First-principles data

Crystal  Space group  Theory  Volume [Å³/atom]  expt.
LaY3Ru4Pb4Si4  Cm, monoclinic  PET-OMat-S (machine-learned potential)  21.7  -
Hg2ZnSTe2  I-4m2, tetragonal  r2SCAN meta-GGA  29.9  -
La2LuScO6  P-6m2, hexagonal  SevenNet-0 (machine-learned potential)  15.8  -
RbBrF  Fmmm, orthorhombic  r2SCAN meta-GGA  26.7  -
LaCuIn  P-62m, hexagonal  DFT (PBEsol)  22.6  -
CoPt2Ni  Pmm2  r2SCAN meta-GGA  13.3  -
Ba2Cu2O3  C2/m, monoclinic  HSE06 hybrid DFT  21.3  -
CoB  Cmcm, orthorhombic  DFT (PBEsol)  7.6  CoB (Pnma): volume = 7.86 Å³/atom (diffraction)
MgZn2Cd2HgTe6  Cm, monoclinic  DFT (PBEsol)  32.0  -
Pd2CoNiSn8  I4/mmm  r2SCAN meta-GGA  21.2  -
CuInGa3  P21/m, monoclinic  r2SCAN meta-GGA  17.8  -
NiTe  R3m, rhombohedral  r2SCAN meta-GGA  19.1  NiTe (P63/mmc): volume = 18.15 Å³/atom (diffraction)